We ran PBE on GaMnPt2 in Fm-3m, cubic (at the lattice parameters of Co2MnGa) and found that its density of states within about 0.2 eV of the Fermi energy is 0.619 states/eV per atom, its mean Fermi velocity ⟨vF⟩ is 4.354 10⁵ m/s, its spin polarization near the Fermi level is -37.75 % and its maximum spin magnetic moment on a single atom is 3.095 μB.

We ran PBEsol on InAuTe2 in P3m1, trigonal and found that its density of states within about 0.2 eV of the Fermi energy is 0.232 states/eV per atom.

When PtPd3Ge2Si2 in Pm (+6.75% shear strain between [010] and [001]) is calculated with r2SCAN, the density of states within about 0.2 eV of the Fermi energy is 0.258 states/eV per atom, the strain energy Es is 16.73 meV per atom and the tangential stress is 4.991 GPa.

We ran RPBE on AlNiCoMn in P4mm, tetragonal (+1.5% [110]/[001] shear strain) and found that its density of states within about 0.2 eV of the Fermi energy is 0.458 states/eV per atom, its spin polarization near the Fermi level is 28.36 % and its maximum spin magnetic moment on a single atom is 3.090 μB.

When Al3NiRhIr in P4mm, tetragonal is calculated with LDA, the density of states within about 0.2 eV of the Fermi energy is 0.424 states/eV per atom.

When WReSe2Te2 in P-6m2, hexagonal is calculated with LDA, the density of states within about 0.2 eV of the Fermi energy is 0.438 states/eV per atom.

We ran PBEsol on Mo3ZrN4 in P-3m1, trigonal (+2.25% [1-100]/[0001] shear strain) and found that its density of states within about 0.2 eV of the Fermi energy is 0.381 states/eV per atom, its strain energy Es is 4.385 meV per atom and its tangential stress is 6.027 GPa.

When fct FePt is calculated with PBE, the density of states within about 0.2 eV of the Fermi energy is 0.675 states/eV per atom, the mean Fermi velocity ⟨vF⟩ is 4.949 10⁵ m/s, the spin polarization near the Fermi level is -46.74 % and the maximum spin magnetic moment on a single atom is 3.154 μB. Measurements on FePt (P4/mmm) find an ordered moment of 2.8 μB (for Fe, by neutron diffraction, on a bulk sample).